Simulation summary

Compound & Space group & Case & Functional & Remark & Result & experiment \\
\hline
anatase titanium dioxide & - & ε_[100] = +1.5%, uniaxial & PET-MAD-S 1.6+D3(BJ) (machine-learned potential) & - & volume 11.3 Å³/atom & unstrained TiO2 (I41/amd): volume 11.36 Å³/atom (diffraction) \\
In2Al3As4P & R3m & - & PBEsol & - & ΔE$_{f}$ -0.32 eV/atom & - \\
HfMoGe$_{4}$ & C2/m & in the NbMoGe$_{4}$ lattice & r2SCAN & without LO-TO splitting & top zone-centre optical mode 242 cm-1 & - \\
AgYTe$_{2}$ & R3m & - & rVV10 & - & lowest optical phonon frequency at Γ (imaginary shown as negative) 22.92 cm-1 & - \\